Simulation summary

Crystal	Space group	Case	expt.	Functional	Remark	Result
cubic BAs	F-43m	+3% uniaxial strain along [111]	-	PBEsol on HSE06 bands with spin–orbit coupling	-	electron mobility at 300 K (mean over directions) 777.7 cm²/(V s); electron mobility at 300 K (along the stress) 960.4 cm²/(V s); electron mobility at 300 K (across the stress, on average) 686.4 cm²/(V s); hole mobility at 300 K (mean over directions) 3877 cm²/(V s); hole mobility at 300 K (along the stress) 1490 cm²/(V s); hole mobility at 300 K (across the stress, on average) 5070 cm²/(V s)
zirconium titanium nitride Zr2TiN	P63/mmc, hexagonal	keeping the Zr2InN lattice	-	DFT-r2SCAN	-	density of states within about 0.2 eV of the Fermi level 0.767 states/eV per atom
magnesium silicide Mg2Si	Fm-3m, cubic	under biaxial strain of -0.75% in the (001) plane	unstrained Mg2Si (Fm-3m): volume = 21.22 Å³/atom (diffraction)	DFT-PBEsol	-	volume 20.8 Å³ per atom
AlBaGeH	P3m1, trigonal	at 2 GPa	AlBaGeH (P3m1) at ambient pressure: highest zone-centre phonon = 1250 cm⁻¹ (powder, infrared and inelastic neutron scattering)	PET-MAD-S 1.6 (machine-learned potential)	without LO-TO splitting	highest zone-center phonon frequency 1329 cm⁻¹
GeHfO4	Cmmm, orthorhombic	-	-	DFT-PBEsol	-	hole mass (harmonic mean over directions) 1.645 m_e; shear modulus (Hill average) 115.8 GPa; Young's modulus (Hill average) 297.1 GPa; Poisson's ratio (Hill average) 0.283; longitudinal speed of sound in a polycrystal 6.922 km/s; transverse speed of sound in a polycrystal 3.808 km/s
alpha-alane (AlH3)	-	under biaxial strain of +1% in the (10-10) plane	unstrained AlH3 (R-3c): optical gap = 3.72 eV (powder, UV-vis diffuse reflectance absorption edge)	PBE0	-	calculated band gap 4.26 eV
ordered Ga0.5Al0.5Sb	P-4m2, tetragonal	-	-	PBE+D3	-	volume 29.9 Å³ per atom
Heusler AlNbRu2	-	-	-	DFT-PBEsol	without LO-TO splitting	highest zone-center phonon frequency 308 cm⁻¹
aluminum antimonide AlSb	-	-	electron mass = 0.39 m_e (zincblende)	LAK	doubtful	mean electron effective mass 0.18 electron masses
B2 AgSc	Pm-3m, cubic	at 10 GPa	-	DFT-r2SCAN	-	density of states within about 0.2 eV of the Fermi level 0.672 states/eV per atom; mean Fermi velocity 5.393 10⁵ m/s; Drude plasma energy (mean over directions) 5.631 eV; resistivity times mean free path, ρλ (mean over directions) 9.352 10⁻¹⁶ Ω m²
ScInN2	P4/mmm	-	-	DFT-PBEsol	-	calculated band gap 0.56 eV
Hf2Au	I4/mmm	+2.4% biaxial strain in the (001) plane	unstrained Hf2Au (C11b, I4/mmm): a = 3.231, c = 11.606 Å	DFT-PBEsol	-	lattice constant a 3.283 Å; lattice constant c 11.20 Å; density 15.24 g/cm³; mean distance to the nearest neighbour 2.943 Å; shortest distance from Hf to its first shell of neighbours 2.943 Å; longest distance from Hf to its first shell of neighbours 3.283 Å
rock-salt CaS	Fm-3m, cubic	at 1 GPa	-	PW91	-	hole mass (harmonic mean over directions) 0.486 m_e
Pt2Ga3 intermetallic	P-3m1, trigonal	-	volume = 15.95 Å³/atom (diffraction)	DFT-PBE	-	volume 17.0 Å³ per atom
LuAuSn	F-43m	-	volume = 23.58 Å³/atom (diffraction)	DFT-r2SCAN	-	volume 24.0 Å³ per atom
ordered AlSb0.75As0.25	R3m, rhombohedral	-	-	revPBE	-	calculated band gap 0.47 eV